- triclinic Te2O3F2 in P-1: hybrid DFT (HSE06) calculated minimum direct band gap 4.81 eV
- tetragonal SnGa2Te in I-42d: hybrid DFT (HSE06) calculated minimum direct band gap 0.70 eV, calculated E_g^SOC 0.50 eV
- monoclinic V2CaO6 in C2/m: DFT (r2SCAN) calculated minimum direct band gap 3.23 eV
- triclinic LiMnC2O6 in P-1: hybrid DFT (HSE06) calculated minimum direct band gap 3.24 eV, ρ 3.21 g/cm^3
- hexagonal NbNaO2 in P63/mmc: hybrid DFT (HSE06) calculated minimum direct band gap 2.41 eV
- trigonal Ge3TeSe2 in P3m1: hybrid DFT (HSE06) calculated minimum direct band gap 0.80 eV, calculated E_g^SOC 0.69 eV
- chalcopyrite ZnSiAs2 in I-42d: hybrid DFT (HSE06) calculated minimum direct band gap 1.77 eV, calculated E_g^SOC 1.70 eV [experimental value: smallest direct gap = 2.13 eV (chalcopyrite, 298 K), band gap = 1.7 eV]
- rhombohedral Te4O9 in R-3: DFT (r2SCAN) calculated minimum direct band gap 3.05 eV